Simulation summary

Calculations on tetragonal FeSi₂ (space group I4/mcm) with HSE (remark: not the ground state) yield a computed energy gap of 0.0 eV. In experiments on FeSi2 (Cmce), the band gap is 0.88 eV (thermal gap extrapolated to 0 K, intrinsic range, resistivity vs temperature).

Calculations on monoclinic ordered Cs₁.₅Rb₀.₅AuP (space group Pm) with HSE yield a computed energy gap of 1.4 eV.

With HSE12, we obtain for tetragonal MgLaY (space group I4mm) (+1.12% shear strain between [110] and [001]) a computed energy gap of 0.0 eV.

With HSE, we obtain for monoclinic Cs₂TlInI₄ (space group P2/m) a computed energy gap of 3.3 eV.

With r²SCAN+rVV10, we obtain for monoclinic Fe₂B (space group C2/m) a computed energy gap of 0.0 eV. Experimentally, Fe2B (I4/mcm) has a band gap of 0 eV (a metal, no gap).

Calculations on wurtzite CdTe (space group P63mc) (+1% biaxial strain in the (11-20) plane) with GGA-PBEsol yield a computed energy gap of 0.6 eV. Experiment gives CdTe (P63mc) a band gap of 1.47 eV (film, UV-Vis absorption).

With CAM-B3LYP, we obtain for orthorhombic ordered In₀.₅Ga₀.₅As₀.₅Sb₀.₅ (space group Pmm2) (-4.5% uniaxial strain along [100]) (remark: doubtful: the step to a band edge, which was taken from another method's bands, may not hold here) a computed energy gap of 2.4 eV.

With HSE, we obtain for cubic TaCoCu₄ (space group F-43m) (on the lattice of TaIrCu4) a computed energy gap of 0.0 eV.